1. 2H-Si0.5Ge0.5: GFN1-xTB (tight binding) atomic volume 23.2 Å^3/atom
2. Ni2 S2 Tl1 in I4/mmm, No. 139: GGA-PBEsol atomic volume 17.3 Å^3/atom [measured: volume 18.36 Å³/atom (diffraction)]
3. GeCSi10 in Cm: GFN1-xTB (tight binding) atomic volume 20.4 Å^3/atom
4. Co4 La3 Sc1 Te4 in P-43m, No. 215: GGA-PBE atomic volume 22.3 Å^3/atom
5. Ag2 La1 O16 W4 Y1 in C2, No. 5: SevenNet-0 (machine-learned potential) atomic volume 14.0 Å^3/atom
6. GaAlAs2 in P3m1: SevenNet-l3i5 (machine-learned potential) atomic volume 23.7 Å^3/atom
7. Ca6 Ge2 O1 S1 in C2/m, No. 12: MACE-MPA-0 (machine-learned potential) atomic volume 24.9 Å^3/atom
8. Cd3 Mg3 Se1 Te5 in Cm, No. 8: GGA-PBE atomic volume 34.1 Å^3/atom
9. Al2 Ga3 In1 P6 in C2, No. 5: MACE-MPA-0 (machine-learned potential) atomic volume 21.8 Å^3/atom
10. Cd1 Na2 Pb1 in F-43m, No. 216: PET-OMat-S (machine-learned potential) atomic volume 26.5 Å^3/atom [measured: volume 25.22 Å³/atom (diffraction)]
11. Ag1 Hf2 N3 in R-3m, No. 166: GGA-PBEsol atomic volume 13.4 Å^3/atom
12. ordered HfSn0.5Ge0.5O4 in Immm, No. 71: GGA-PBEsol atomic volume 11.6 Å^3/atom
13. Cu3 Ni2 in Immm, No. 71: GGA-PBE atomic volume 11.5 Å^3/atom
14. B2 Fe1 Ni1 in Pmn2_1, No. 31: SevenNet-l3i5 (machine-learned potential) (remark: doubtful: it relaxed to a cell whose proportions differ from the given one's by over 8%) atomic volume 8.1 Å^3/atom
15. B8 magnesium telluride: DFT-LDA atomic volume 25.9 Å^3/atom [measured: MgTe (P63mc): volume 32.42 Å³/atom (diffraction)]
16. Be2SeS in P-4m2: PET-OMAD-S (machine-learned potential) atomic volume 15.5 Å^3/atom